How well do first-principles methods describe Tl2TeBr6 (P4/mnc)?

Band gap
- expt.: 2.06 eV (optical gap, optical)
- calculated, G0W0 from PBE, on the r2SCAN+rVV10 structure: 3.12 eV
- calculated, HISS, on the r2SCAN+rVV10 structure: 2.84 eV
- calculated, r2SCAN: 2.32 eV
- calculated, PBEsol with ACBN0's U's, on the r2SCAN+rVV10 structure: 2.53 eV
- calculated, vdW-DF3-opt2: 1.92 eV
- calculated, PBE0, on the r2SCAN+rVV10 structure: 3.28 eV
- calculated, rev-vdW-DF2: 1.95 eV
- calculated, PBE0: 3.48 eV
- calculated, G0W0 from HSE06, on the r2SCAN+rVV10 structure: 3.39 eV
- calculated, LDA: 1.84 eV
- calculated, r2SCAN0: 3.52 eV
- calculated, HSE06: 2.63 eV
- calculated, PBE: 2.20 eV
- calculated, HSE06, corrected for spin-orbit coupling: 2.61 eV